First-principles data

MoTa (space group R-3m, No. 166), at 6 GPa by PBE => atomic volume 17.0 A^3/atom
C3GeSi3Sn (space group P3m1, No. 156), at 4 GPa by rev-vdW-DF2 => atomic volume 13.8 A^3/atom
InCuGa2O4 (space group P-6m2), +0.8% biaxial strain in the (10-10) plane by PBE => atomic volume 12.6 A^3/atom
ZnO (space group F-43m) by PBEsol => atomic volume 11.8 A^3/atom [observed: ZnO (P63mc): volume = 11.90 Å³/atom (293 K, diffraction)]
Cl8Hf3Na2 (space group R3m, No. 160) by r²SCAN => atomic volume 22.9 A^3/atom
ZnSiP2 (zinc silicon phosphide) (space group P3m1, No. 156) by PET-OMat-S (machine-learned potential) => atomic volume 19.6 A^3/atom
SeTeW (space group P-6m2, No. 187), -0.75% biaxial strain in the (0001) plane by PBE+D3(BJ) => atomic volume 21.7 A^3/atom
zinc-blende beryllium selenide (space group F-43m, No. 216), +1% uniaxial strain along [110] by PBEsol => atomic volume 17.0 A^3/atom
NaSH (sodium hydrosulfide) (space group R3m, No. 160) by PBE+D3(BJ) => atomic volume 16.3 A^3/atom
NiAl (nickel monoaluminide) (space group P-6m2, No. 187) by PBEsol => atomic volume 12.2 A^3/atom [observed: NiAl (Pm-3m): volume = 11.96 Å³/atom (diffraction)]
AlAs4Ga2In (space group R3m, No. 160) by PBE => atomic volume 25.1 A^3/atom
BaGeO3 (barium germanate) (space group P63/mmc, No. 194) by rigid-ion Morse (force field) => atomic volume 14.7 A^3/atom
Al3Cu (space group P63/mmc, No. 194) by PET-OMat-S (machine-learned potential) => atomic volume 15.2 A^3/atom
ReSSe (space group P-3m1, No. 164) by PBE+D3(BJ) => atomic volume 17.9 A^3/atom
Ni5Pd2PtSi8 (space group Pm, No. 6) by PET-OMat-S (machine-learned potential) => atomic volume 13.3 A^3/atom
rhombohedral antimony (space group R-3m, No. 166) by PET-MAD-S 1.6 (machine-learned potential) => atomic volume 31.7 A^3/atom [observed: volume = 30.21 Å³/atom (299 K, diffraction)]
InN2Y (space group R-3m, No. 166), at 4.5 GPa by PBE => atomic volume 13.6 A^3/atom
Pb2ZrTiO6 (PZT 50/50) (space group P4/mmm, No. 123), at 9 GPa by r2SCAN+rVV10 => atomic volume 12.7 A^3/atom
N5Nb2Ta2V (space group C2/m, No. 12) by SevenNet-l3i5 (machine-learned potential) => atomic volume 10.5 A^3/atom
CsI (cesium iodide) (space group Fm-3m, No. 225) by r²SCAN => atomic volume 59.2 A^3/atom [observed: CsI (Pm-3m): volume = 47.62 Å³/atom (diffraction)]
AlInO3 (space group Cm, No. 8), -1.5% uniaxial strain along [001] by PBE => atomic volume 11.7 A^3/atom
HfN2Zr (space group P-6m2, No. 187), +0.8% biaxial strain in the (0001) plane by LDA => atomic volume 11.5 A^3/atom
CoPdSi4 (space group R-3m, No. 166), -2% uniaxial strain along [0001] by PBEsol => atomic volume 14.0 A^3/atom
rock-salt tin selenide by rSCAN => atomic volume 27.2 A^3/atom [observed: volume = 27.27 Å³/atom (diffraction)]
Hf3N4 (hafnium(IV) nitride) (space group I-43d, No. 220), +0.8% biaxial strain in the (001) plane by SevenNet-l3i5 (machine-learned potential) => atomic volume 15.7 A^3/atom
N8Si5Zr (space group R-3m, No. 166) by GFN1-xTB (tight binding) => atomic volume 9.5 A^3/atom
N2NbV (space group P3m1, No. 156) by PBE => atomic volume 12.0 A^3/atom
TiSiC2 (space group Cm), at 6 GPa by r²SCAN => atomic volume 11.4 A^3/atom
MgO2Zn (space group Pmn21, No. 31) by PBE => atomic volume 12.3 A^3/atom
NbSi6V2 (space group C2/m, No. 12) by PBE => atomic volume 13.5 A^3/atom
S2SeSn4Te (space group I-4m2, No. 119) by PBE => atomic volume 27.9 A^3/atom
In3AlO6 (space group Cm) by PBE => atomic volume 12.7 A^3/atom